## Mn6Ni2CN (P4/mmm)
PET-OMat-S (machine-learned potential) results
elastic stiffness constant C44: 36.16 GPa
Poisson's ratio (Voigt–Reuss–Hill average): 0.292
speed of sound (longitudinal, polycrystalline): 4.703 km s⁻¹
polycrystalline shear wave velocity: 2.547 km s⁻¹
Debye temperature from elastic constants: 375.7 K

## MgO (P42/mnm), lattice fixed to that of ZnO
PET-MAD-S 1.6 (machine-learned potential) results
elastic stiffness constant C44: 44.68 GPa
Poisson's ratio (Voigt–Reuss–Hill average): 0.342
speed of sound (longitudinal, polycrystalline): 7.932 km s⁻¹
polycrystalline shear wave velocity: 3.884 km s⁻¹
Debye temperature from elastic constants: 562.6 K
lab value: MgO (phase not stated): Poisson's ratio = 0.18 (zero pressure); unstrained MgO (Fm-3m): longitudinal speed of sound = 9.65 km/s (295 K, Voigt-Reuss-Hill average of measured elastic constants), Debye temperature = 946 K (limit as T approaches 0 K); unstrained MgO (rock salt, Fm-3m): transverse speed of sound = 6.05 km/s (polycrystal)

## Be2TaVP2 (P-6m2)
MACE-MPA-0 (machine-learned potential) results
remark: doubtful: it relaxed to a cell whose proportions differ from the given one's by over 8%
elastic stiffness constant C44: 168.2 GPa
Poisson's ratio (Voigt–Reuss–Hill average): 0.164
speed of sound (longitudinal, polycrystalline): 6.852 km s⁻¹
polycrystalline shear wave velocity: 4.343 km s⁻¹
Debye temperature from elastic constants: 644.3 K

## Cs2LiAsBr6 (P4/mmm)
PET-MAD-S 1.6 (machine-learned potential) results
elastic stiffness constant C44: 10.36 GPa

## rutile SnO2 (P42/mnm)
r²SCAN results
elastic stiffness constant C44: 99.98 GPa
Poisson's ratio (Voigt–Reuss–Hill average): 0.295
speed of sound (longitudinal, polycrystalline): 7.032 km s⁻¹
polycrystalline shear wave velocity: 3.794 km s⁻¹
Debye temperature from elastic constants: 548.5 K
lab value: C44 = 103.1 GPa (single crystal, 300 K), Poisson's ratio = 0.294 (rutile, 298 K, Hill average from single-crystal constants, ultrasonic pulse), longitudinal speed of sound = 7.02 km/s (rutile), transverse speed of sound = 3.81 km/s, Debye temperature = 570 K

## Ba2SrSn3O9 (P-3m1)
rigid-ion Morse (force field) results
elastic stiffness constant C44: 89.83 GPa
Poisson's ratio (Voigt–Reuss–Hill average): 0.252
speed of sound (longitudinal, polycrystalline): 6.336 km s⁻¹
polycrystalline shear wave velocity: 3.651 km s⁻¹
Debye temperature from elastic constants: 502.6 K

## ScLuO3 (R-3c)
MACE-MPA-0 (machine-learned potential) results
elastic stiffness constant C44: 59.18 GPa
Poisson's ratio (Voigt–Reuss–Hill average): 0.315
speed of sound (longitudinal, polycrystalline): 5.678 km s⁻¹
polycrystalline shear wave velocity: 2.953 km s⁻¹
Debye temperature from elastic constants: 413.1 K

## Ga2TeSe (P-3m1)
MACE-MPA-0+D3(BJ) (machine-learned potential) results
elastic stiffness constant C44: 13.92 GPa
Poisson's ratio (Voigt–Reuss–Hill average): 0.250

## Ti3Ir3GeSi2 (P-62m)
MACE-MPA-0 (machine-learned potential) results
elastic stiffness constant C44: 96.47 GPa
Poisson's ratio (Voigt–Reuss–Hill average): 0.330
speed of sound (longitudinal, polycrystalline): 5.272 km s⁻¹
polycrystalline shear wave velocity: 2.658 km s⁻¹
Debye temperature from elastic constants: 360.4 K

## Y2AuO4 (I4/mmm)
SevenNet-l3i5 (machine-learned potential) results
elastic stiffness constant C44: 4.39 GPa

## TiW2CN2 (P-6m2)
PET-OMat-S (machine-learned potential) results
elastic stiffness constant C44: 204.4 GPa
Poisson's ratio (Voigt–Reuss–Hill average): 0.216
speed of sound (longitudinal, polycrystalline): 7.236 km s⁻¹
polycrystalline shear wave velocity: 4.357 km s⁻¹
Debye temperature from elastic constants: 660.1 K

## Ag (Fm-3m)
PBEsol results
elastic stiffness constant C44: 53.80 GPa
lab value: C44 = 45.4 GPa (cubic, 298 K)